At the optB88-vdW level, orthorhombic Mo4 Sn1 V1 (Cmmm) (at 3 GPa) shows an average DOS within approximately ±0.2 eV of the Fermi level of 1.002 states/eV per atom.
At the hybrid DFT (HSE06) level, Pd5NiGe4 (Pm) (-0.75% uniaxial strain along [100]) shows an average DOS within approximately ±0.2 eV of the Fermi level of 0.144 states/eV per atom, a strain energy of 0.315 meV atom⁻¹ and a tension-positive uniaxial stress of -0.762 GPa.
At the SOGGA11 level, orthorhombic Fe2 La1 O1 (Imma) shows a magnetic moment per atom of 0.1 μB per atom.
According to DFT (PBEsol), orthorhombic Co2 Fe1 Ni4 Pt1 (Pmmm) has a K0 of 231 GPa.
According to hybrid DFT (HSE06), rhombohedral Br1 I6 Na1 (R-3m) has a theoretical smallest direct gap of 2.108 eV and a harmonic average of the effective mass of holes over crystal directions of 1.712 m_0.
At the DFT (PBEsol) level, tetragonal As1 Cs2 Mg4 Na2 Sb3 (I4mm) shows a Debye temperature from elastic wave velocities of 164.2 K.
At the MACE-MPA-0 (machine-learned potential) level, orthorhombic Ga1 Sc1 (Pnma) (on the lattice of ScSi) shows a K0 of 123 GPa.
According to hybrid DFT (HSE06), monoclinic As4 Ga5 In1 P2 (Pm) (+2.4% biaxial strain in the (001) plane) has a unit cell dimension a of 7.128 Å, a b lattice parameter of 4.108 Å, a lattice parameter c of 9.745 Å, a density ρ of 4.801 g/cc, a mean nearest-neighbour distance of 2.448 Å and a smallest first-neighbour distance of phosphorus of 2.382 Å.
At the PBEsol+DMFT level, tetragonal Cu2 Gd1 O4 (I4_1/a) shows a largest local d moment surviving at long times in the paramagnet of 0.318 μ_B, a largest equal-time local magnetic moment of any d shell of 0.863 μ_B and a m*/m_band of 2.090.
At the DFT (r2SCAN) level, Fe2CoPt3 (Cmmm) shows a volume of 14 Å^3/atom.
According to DFT (PBEsol), orthorhombic Hf1 O8 Si1 Zr2 (Immm) has an enthalpy of formation of -3.2 eV per atom.
At the TM level, Ga2Al6P6BiSb (Cm) (remark: doubtful: the average over energy may be far from the value at the Fermi level itself, and can even change the other way) shows an average DOS within approximately ±0.4 eV of the Fermi level of 0.100 states/eV per atom.
At the WC level, Ti5Co4Al (P4/mmm) (-3% biaxial strain in the (110) plane) (remark: doubtful) shows a magnetic moment per atom of 0.2 μB per atom.
At the DFT (PBEsol) level, trigonal N4 Ta2 Ti1 V1 (P3m1) shows a volume of 10 Å^3/atom.
According to hybrid DFT (HSE06), hexagonal V2 Zr1 (P6/mmm) (remark: doubtful) has an avg. Fermi velocity vF of 3.434 10⁵ m/s.
Experiment gives MgLa (Pm-3m) a = 3.97 Å (CsCl type). According to DFT (r2SCAN), B2 MgLa (Pm-3m) has a unit cell dimension a of 3.982 Å, a density ρ of 4.292 g/cc and a mean nearest-neighbour distance of 3.449 Å.
According to DFT (PBEsol), orthorhombic Be3 Cd1 S3 Se1 (Pmm2) has a G_VRH of 42.51 GPa, an isotropic Young's modulus in the Voigt–Reuss–Hill (VRH) scheme of 108.7 GPa, a Hill-averaged Poisson ratio of 0.279, a polycrystalline longitudinal sound velocity of 6.033 km/s and a vt (polycrystal) of 3.342 km/s.
When Al2 Ru1 (Fddd) is measured, a = 4.716, b = 8.011, c = 8.788 Å (powder, X-ray Rietveld refinement, on the paper's own axes). When unstrained Al2 Ru1 (Fddd) is measured, the density is 6.206 g/cm³ (X-ray). According to hybrid DFT (HSE06), orthorhombic Al2 Ru1 (Fddd) (+1.2% uniaxial strain along [010]) has a unit cell dimension a of 4.684 Å, a b lattice parameter of 8.061 Å, a lattice parameter c of 8.730 Å, a density ρ of 6.248 g/cc, a mean nearest-neighbour distance of 2.557 Å and a smallest first-neighbour distance of ruthenium of 2.557 Å.
At the DFT (PBEsol) level, orthorhombic Ir1 Ni1 Pd4 (Amm2) (-1.5% biaxial strain in the (001) plane) shows a magnetic moment per atom of 0.3 μB per atom.
According to vdW-DF-cx, tetragonal Al4 As1 Ga1 N4 (I-4m2) has a theoretical band-gap energy of 0.0 eV.
According to DFT (r2SCAN), tetragonal Cu4 Sc3 (I4/mmm) (+1.6% biaxial strain in the (001) plane) has a unit cell dimension a of 3.345 Å, a lattice parameter c of 20.64 Å, a density ρ of 5.593 g/cc, a mean nearest-neighbour distance of 2.685 Å, a smallest first-neighbour distance of scandium of 2.680 Å and a longest Sc–X distance (X = first-shell neighbor) of 2.751 Å.
At the DFT (r2SCAN) level, La2YIn3S6 (C2/m) (+1.5% biaxial strain in the (010) plane) shows a harmonic average of the effective mass of holes over crystal directions of 0.379 m_0, a strain energy of 3.069 meV atom⁻¹ and a mean biaxial stress (tension positive) of 1.203 GPa.
At the PET-MAD-S 1.6+D3(BJ) (machine-learned potential) level, C8H18As2O4 (C2/m) shows a volume of 11 Å^3/atom.
According to rev-vdW-DF2, CuZnGaO3 (P3m1) has an average DOS within approximately ±0.2 eV of the Fermi level of 0.851 states/eV per atom.
According to mBEEF, cubic Co3 Ni1 (Pm-3m) (at 8 GPa) (remark: doubtful: the cells may be in different spin or electronic states, so their differences needn't come from the stated change) has an average DOS within approximately ±0.2 eV of the Fermi level of 0.624 states/eV per atom, an avg. Fermi velocity vF of 4.305 10⁵ m/s, a near-EF spin polarization of -62.54 % and a maximum local spin moment of 1.881 μ_B.
At the PET-MAD-S 1.6 (machine-learned potential) level, NaSrRhF6 (P312) shows a wavenumber of the lowest-lying optical phonon at the Brillouin zone centre (negative if imaginary) of 50.28 cm⁻¹.
At the DFT (r2SCAN) level, cubic Ca6 Cd2 N1 (Fm-3m) shows a volume of 29 Å^3/atom.
According to DFT-LDA, C4H8N2O2Se (P-1) (-1.5% uniaxial strain along [010]) (remark: doubtful) has an electron effective mass m* of 3.54 m_0.
At the hybrid DFT (HSE06) level, trigonal Br1 Rh1 Te1 (P3m1) shows an electron effective mass m* of 0.84 m_0.
At the DFT (r2SCAN) level, orthorhombic Al1 Cu1 Ni1 (Imma) (at 6 GPa) shows an average DOS within approximately ±0.2 eV of the Fermi level of 0.469 states/eV per atom.
At the MACE-MPA-0 (machine-learned potential) level, cubic Ba4 Ni1 (Pm-3m) shows a G_VRH of 7.14 GPa, an isotropic Young's modulus in the Voigt–Reuss–Hill (VRH) scheme of 18.28 GPa, an elastic modulus C11 of 25.61 GPa, an elastic modulus C12 of 8.00 GPa, an elastic modulus C44 of 6.20 GPa and a Hill-averaged Poisson ratio of 0.280.
At the MACE-MPA-0 (machine-learned potential) level, rhombohedral Ge11 Si2 Sn1 (R3m) shows a G_VRH of 37.24 GPa, an isotropic Young's modulus in the Voigt–Reuss–Hill (VRH) scheme of 94.98 GPa, an elastic modulus C11 of 125.6 GPa, an elastic modulus C12 of 44.81 GPa, an elastic modulus C13 of 39.52 GPa and an elastic modulus C33 of 135.2 GPa.